KGa2PaBr8 (P2/m) by HSE → computed band gap 1.6 eV
La2CuAu3 (Pmm2) by r²SCAN → imaginary part of the interband dielectric function at 0.5 eV 60, imaginary part of the interband dielectric function at 0.75 eV 47, imaginary part of the interband dielectric function at 1 eV 38, imaginary part of the interband dielectric function at 1.25 eV 32, imaginary part of the interband dielectric function at 1.5 eV 20, imaginary part of the interband dielectric function at 2 eV 6.6
BiIn3S6 (P21/m) by r2SCAN+rVV10 → Bi 6s orbital occupancy per atom 1.9, centre of gravity of the occupied Bi 6s states with respect to the top of the valence band -9.82 eV, Bi 6p orbital occupancy per atom 2.1, In 5s orbital occupancy per atom 0.9, centre of gravity of the occupied In 5s states with respect to the top of the valence band -5.82 eV, In 5p orbital occupancy per atom 1.5
K3PdCl5 (P4/mbm) by HSE → computed band gap 3.2 eV
Ba3U2VS9 (P-3m1) by HSE → computed band gap 1.3 eV
Ag2Zn2Al3 (P21/c) by r²SCAN → ⟨q_Bader⟩(Ag) -0.67 e, ⟨q_Bader⟩(Zn) -0.25 e, ⟨q_Bader⟩(Al) 0.61 e
Ti4NbIn5 (P4/mmm) by r²SCAN → ⟨q_Bader⟩(Ti) 0.85 e, ⟨q_Bader⟩(Nb) 0.44 e, ⟨q_Bader⟩(In) -0.76 e
Sc5TiAu6 (Immm) by r²SCAN → local magnetic moment on Ti 1.46 μ_B
CsNaReH9 (Pnma) by r²SCAN → energy separation between the two highest valence bands 0.00 eV
MnCu4In (F-43m) by r²SCAN → local magnetic moment on Mn 4.21 μ_B, local magnetic moment on In -0.06 μ_B [experiment: MnCu4In (P63mc): ordered moment = 4.5 μB (for Mn, at 22 K, by neutron diffraction)]
SrAgGa (P6_3/mmc) by r²SCAN → average Bader volume per Sr atom 20.2 Å^3, average Bader volume per Ag atom 30.1 Å^3, average Bader volume per Ga atom 27.3 Å^3
Pd3AgSb8 (R-3) by r²SCAN → Sb 5p orbital occupancy per atom 3.3, antimony 5p band centre (filled states only, Fermi level at zero) -3.10 eV
Nd2Co(SO4)2(TeO3)2 (P-1) by r2SCAN+U → C24 -1.8 GPa, C25 -7.9 GPa, C26 -3.6 GPa, C34 9.9 GPa, C35 -3.9 GPa, C36 10.3 GPa
YMgO (Cmce) by r²SCAN → E_f -2.1 eV/atom
Nb4VO12 (P1) by r2SCAN+U → shear modulus μ 57.4 GPa, Young's modulus E 142 GPa, Poisson's ratio ν 0.24, mass density 4.75 g/cm³, bulk modulus (K) 88.1 GPa, A^U 0.37
BaCu(CO3)F2 (Pbcm) by r²SCAN → average Bader volume per Ba atom 22.8 Å^3, average Bader volume per Cu atom 9.5 Å^3, average Bader volume per C atom 2.8 Å^3, average Bader volume per O atom 12.5 Å^3, average Bader volume per F atom 13.6 Å^3
Mg6GaBi (Amm2) by r²SCAN → Ga 4s orbital occupancy per atom 1.8, gallium 4s band centre (filled states only, Fermi level at zero) -5.85 eV, Ga 4p orbital occupancy per atom 3.1, gallium 4p band centre (filled states only, Fermi level at zero) -2.81 eV, Bi 6s orbital occupancy per atom 1.9, bismuth 6s band centre (filled states only, Fermi level at zero) -11.46 eV
CH4LiN3 (P2_1/c) by r2SCAN+rVV10 → C46 4.2 GPa
CsMnP4O12 (P2_1) by r2SCAN+U → ΔE_hull 0.0 meV per atom, mass density 3.22 g/cm³
Mg2In2Se4S (P-3m1) by r2SCAN+rVV10 → energy separation between the two highest valence bands 0.00 eV
ZrIrSi2 (Cmcm) by r²SCAN → ρλ along the worst axis 24.3 ×10⁻¹⁶ Ω m²
K3V2MoO8 (P-3m1) by r2SCAN+U → EFG V_zz (V) -3.38 ×10²¹ V/m², asymmetry parameter η of the V EFG tensor 0.06, magnitude of the V quadrupole coupling constant 4.25 MHz, frequency of the uppermost V NQR line 0.911 MHz, EFG V_zz (Mo) -1.28 ×10²¹ V/m², asymmetry parameter η of the Mo EFG tensor 0.30
LiAgIn2I4 (P2/m) by r2SCAN+rVV10 → EFG V_zz (Li) 0.008 ×10²¹ V/m², asymmetry parameter η of the Li EFG tensor 0.50, magnitude of the Li quadrupole coupling constant 0.0077 MHz, frequency of the uppermost Li NQR line 0.004 MHz, EFG V_zz (Ag) 0.66 ×10²¹ V/m², asymmetry parameter η of the Ag EFG tensor 0.15
Y8Pd2Zn (C2/m) by r²SCAN → ρλ along the worst axis 32.8 ×10⁻¹⁶ Ω m², transport spin polarization -2 %